DFT results

formula; symmetry; system; theory; remark; result; observed
monoclinic In₃Se₂S₂(001) slab; C2/m; film 19.9 angstroms in thickness; MS-B86bl; -; density of states within about 0.2 eV of the Fermi energy 0.204 states/eV per atom; -
Cd2GeAs4; Pnma; Bi substituting for As (3-fold site), 1 in 16; HISS; doubtful: the k-points may have missed a band edge, or a crossing of bands; "theoretical largest gap near EF 0.898 eV; theoretical HOMO-LUMO energy gap ΔEHL 0.898 eV"; -
orthorhombic CaHOF(010) slab; Pmn2₁; film 11.1 angstroms in thickness; r2SCAN+rVV10; -; valence band maximum below the vacuum level 7.0 eV; -
orthorhombic MgHg₃Se₂Te₂; Cmm2; As substitutional on Se (AsSe), site fraction 1/8; r2SCAN meta-GGA; -; "theoretical largest gap near EF 0.276 eV; theoretical HOMO-LUMO energy gap ΔEHL 0.000 eV"; -
SrTl; -; slab cut parallel to the (110) plane, thickness ~8 Å, Mg replacing the outermost Sr atoms; HSE06 hybrid DFT; -; work function 3.6 eV; -
CdClI; -; atomically thin sheet; HISS; -; valence band maximum below the vacuum level 7.5 eV; -
monoclinic CsSnCl3; P21/c; (001) surface, 7.7 Å film; DFT-LDA; -; theoretical minimum direct energy gap 2.700 eV; CsSnCl3 (P21/c): optical gap 3.33 eV (at room temperature, by UV-visible absorption spectroscopy, on a powder)
rhombohedral Cs₃SbTe₃; R3m; -; MACE-MPA-0+D3(BJ) (machine-learned potential); -; atomic volume 46 Å^3/atom; -
tetragonal AuAgIn(110) slab; I4mm; film 4.5 angstroms in thickness; r2SCAN meta-GGA; -; work function 4.2 eV; -
monoclinic Ge₄Si₃C₃; Cm; neutral Ge-site vacancy (VGe) (next to 1 C), periodic cell with 30 atoms; HSE06 hybrid DFT; doubtful: the moment doesn't fit the electron count, so bands are partly filled on this k-mesh; "theoretical HOMO-LUMO energy gap ΔEHL 0.000 eV; total spin magnetic moment of the cell 1 μB; largest local magnetic moment (spin contribution) 0.322 μB"; -
YBiO₂I₂; -; Br substitutional on I (BrI) (next to 1 Bi, 4 I, 4 O and 4 Y) in a sheet, site fraction 1/8; WC; doubtful; valence band maximum below the vacuum level 6.0 eV; -
weberite Na₂NiFeF₇; -; neutral interstitial Kr (Krᵢ), periodic cell with 44 atoms; HSEsol; not the ground state; "theoretical largest gap near EF 3.163 eV; theoretical HOMO-LUMO energy gap ΔEHL 3.163 eV; total spin magnetic moment of the cell 28 μB; largest local magnetic moment (spin contribution) 4.234 μB"; -
monoclinic Cs₂Li₃I₅(010) slab; C2/m; film 9.3 angstroms in thickness; HSE03+SOC; -; theoretical electronic band gap 4.3 eV; -
monoclinic ScTl₅S₄; C2/m; -; rVV10; -; formation energy per atom -0.8 eV atom⁻¹; -
orthorhombic MoO₂Cl₂; Pmc2₁; atomically thin sheet, thickness 1 layer; rVV10; -; valence band maximum below the vacuum level 8.1 eV; -
rhombohedral Sc₈Bi₃AsTe₄; R-3m; S substitutional on Te (STe) (site 1 of 2), site fraction 1/8; DFT (PBEsol); -; density of states within about 0.4 eV of the Fermi energy 0.517 states/eV per atom; -
Sr3Al2Sn2; Immm; (100) surface, 4.5 Å film; r2SCAN meta-GGA; -; work function 2.9 eV; -
Ga2S2Te; I41md; V substituting for Ga, 1 in 12; HSE06 hybrid DFT; doubtful; theoretical largest gap near EF 2.004 eV; -
tetragonal RhCo₈(100) slab; I4/mmm; film 3.7 angstroms in thickness; r2SCAN meta-GGA; -; surface energy 2.6 J m-2; -
tetragonal Pb₃S₂Se; P4/mmm; Sn substitutional on Pb (SnPb) (next to 5 S and 1 Se), site fraction 1/12; r2SCAN+rVV10; doubtful: the cells may differ in a second way, such as a distortion that only some of them made, so their differences needn't come from the stated change; "theoretical largest gap near EF 0.488 eV; theoretical HOMO-LUMO energy gap ΔEHL 0.488 eV"; -
NiAgSe3; -; (010) film, about 12 Å thick (on the ordered crystal's own axes), with S for the outermost Se; r2SCAN meta-GGA; doubtful; work function 5.6 eV; -
monoclinic TiIn₇As₅Sb₃; Cm; intermediate pair; HSE06 hybrid DFT; -; "theoretical largest gap near EF 0.596 eV; theoretical HOMO-LUMO energy gap ΔEHL 0.596 eV; total spin magnetic moment of the cell 2 μB; largest local magnetic moment (spin contribution) 0.912 μB"; -
orthorhombic YPt₂Ge(110) slab; Pnma; film 7.6 angstroms in thickness; r2SCAN+SOC; -; density of states within about 0.2 eV of the Fermi energy 0.438 states/eV per atom; -
GaS; C2/m; neutral S vacancy (site 3 of 3), 36-atom cell; PBEsol+D3; -; "theoretical largest gap near EF 1.301 eV; theoretical HOMO-LUMO energy gap ΔEHL 1.301 eV"; undoped GaS (β): band gap 2.5 eV (indirect)